RS-DDH predicts that ZnCd2Se3 (space group P3m1, #156) (-1% [0001] uniaxial strain) has a calculated smallest direct gap of 1.683 eV. Measurements on unstrained ZnCd2Se3 (alloy, P63mc) find a band gap of 1.99 eV (295 K, photoluminescence).
PET-MAD-S 1.6 (machine-learned potential) predicts that ordered CuIn0.5Ga0.5Te2 (space group I-42m, #121) ((001) in-plane biaxial strain of +1.5%) (remark: without LO-TO splitting) has a top optical phonon of 206 cm⁻¹.
r2SCAN predicts that V2W (space group I4/mmm, #139) has a resistivity from phonons at 300 K (in the basal plane) of 14.39 μΩ cm, a resistivity from phonons at 300 K (along c) of 19.99 μΩ cm, an electron-phonon coupling constant λ of 0.903 and an electrons' mean free path at 300 K of 3.849 nm.
rSCAN predicts that Sc3RbCu2O6 (space group C2/m, #12) (remark: doubtful: it includes the strain energy of another functional's geometry) has an energy of mixing from ScCuO2 and ScRbO2 in the R-3m structure of 140.4 meV/atom.